[DFT-PBEsol] Sr3Ga2SnGe (strontium gallium tin germanide) (#44): E_form = -0.62 eV per atom
[DFT (r2SCAN)] Ru-Al compound Ru2Al (#164), in the unit cell of Cu2Al: density of electronic states g(E) within roughly 0.2 eV on either side of the Fermi level = 0.311 states/eV per atom, DOS spin polarization near EF = -24.25 %, maximum local spin moment = 1.410 μ_B
[MACE-MPA-0 (machine-learned potential)] K3BP2 (#15): atomic volume = 29.0 Å3/atom [experimental value: volume = 29.20 Å³/atom (diffraction)]
[DFT-PBEsol] ordered LiIn0.5Ga0.5Se2 (#121) (remark: doubtful): static relative permittivity = 9.3